[HSE06@PBE] ordered In0.75Ga0.25Te0.25Se0.75 (P3m1): calculated smallest direct gap = 0.604 eV
[HSE06@PBE] cubic perovskite YAlO3 (Pm-3m), at 2 GPa: calculated smallest direct gap = 5.389 eV
[revPBE] YSc2InN4 (P4mm), at 5 GPa: calculated smallest direct gap = 0.472 eV
[PBE] MnPS3 (manganese thiophosphate) (C2/m): calculated smallest direct gap = 1.122 eV; vs expt.: band gap = 3.0 eV
[HSE06@PBE] ordered Cd0.5Zn0.5S0.5Se0.5 (P3m1), at a pressure of 1 GPa: calculated smallest direct gap = 1.571 eV; vs expt.: Cd0.5Zn0.5S0.5Se0.5 (wurtzite, P63mc): band gap = 2.43 eV (film, 300 K, optical transmission)
[PBE+D3(BJ)] SnO (tin(II) oxide) (Pmn2_1): calculated smallest direct gap = 1.861 eV; vs expt.: SnO (P4/nmm): smallest direct gap = 2.5 eV
[AM05] ordered NaTa0.5Nb0.5O3 (R3), (0001)-plane biaxial strain: -1.5%: calculated smallest direct gap = 4.304 eV
[r2SCAN] geikielite (MgTiO3) (R-3): calculated smallest direct gap = 3.954 eV; vs expt.: band gap = 3.7 eV (geikielite)
[HSE06] Ba1 Cd1 O1 Se1 (Pm), using the BaHgOSe cell parameters: calculated smallest direct gap = 1.236 eV
[HSE06] cubic perovskite strontium titanium trioxide, (001)-plane biaxial strain: +2%: calculated smallest direct gap = 3.457 eV; vs expt.: unstrained SrTiO3 (cubic perovskite, Pm-3m): smallest direct gap = 3.75 eV (Γ-Γ)
[AM05] S8 Sn3 Zr1 (R-3m), under uniaxial strain of +0.8% in the [0001] direction: calculated smallest direct gap = 0.665 eV
[HSEsol] CaTiO3 (Amm2): calculated smallest direct gap = 4.431 eV; vs expt.: CaTiO3 (orthorhombic perovskite, Pnma): smallest direct gap = 3.5 eV (Gamma-Gamma, approximate)
[HSE06@PBE] ordered BiIn0.5Ga0.5O3 (P-6m2), at a pressure of 1.5 GPa: calculated smallest direct gap = 3.143 eV
[r2SCAN] O3 Sn1 Ti1 (Imma): calculated smallest direct gap = 0.834 eV
[HSE06@PBE] ordered Mg0.25Cd0.25Zn0.5Se (Cm): calculated smallest direct gap = 2.256 eV
[HSE06] Mg2Zn2S3Se (P3m1), +0.8% biaxial strain in the (0001) plane: calculated smallest direct gap = 3.070 eV